DFT results

## GaAlPAs (Pmm2, orthorhombic)
PBEsol results
distance from gallium to the furthest atom in its first coordination sphere: 2.437 Å

## L21 TiFe2Si, lattice fixed to that of TiFe2Ge
r²SCAN results
⟨dNN⟩: 2.485 Å
average distance from the Si site to its 8 nearest neighbors: 2.485 Å

## K2NaTiOF5 (I4mm, tetragonal)
SevenNet-l3i5 (machine-learned potential) results
formation enthalpy: -3.09 eV per atom

## Rh (R-3m, rhombohedral)
PBEsol results
average volume per atom: 13.5 Å³/atom
experiment: Rh (Fm-3m): volume 13.75 Å³/atom (diffraction)

## C26H12Se8 (P-1, triclinic), lattice fixed to that of C26H12S8
HSE12 results
calculated direct gap Eg,dir: 2.066 eV
mh* (harmonic average over directions): 0.785 mₑ

## YScZnIn (F-43m, cubic)
HSE06 results
calculated band-gap energy: 0.00 eV

## Rb2LiAuH6 (I4/mmm), +1% uniaxial strain along [100]
HSE06 results
c lattice constant: 9.995 Å
mass per unit volume: 3.810 g/cm3
⟨dNN⟩: 1.940 Å
shortest H nearest-neighbour distance: 1.634 Å
distance from hydrogen to the furthest atom in its first coordination sphere: 1.774 Å

## Ag2CoSnS4 (I-4)
HSEsol results
calculated band-gap energy: 1.79 eV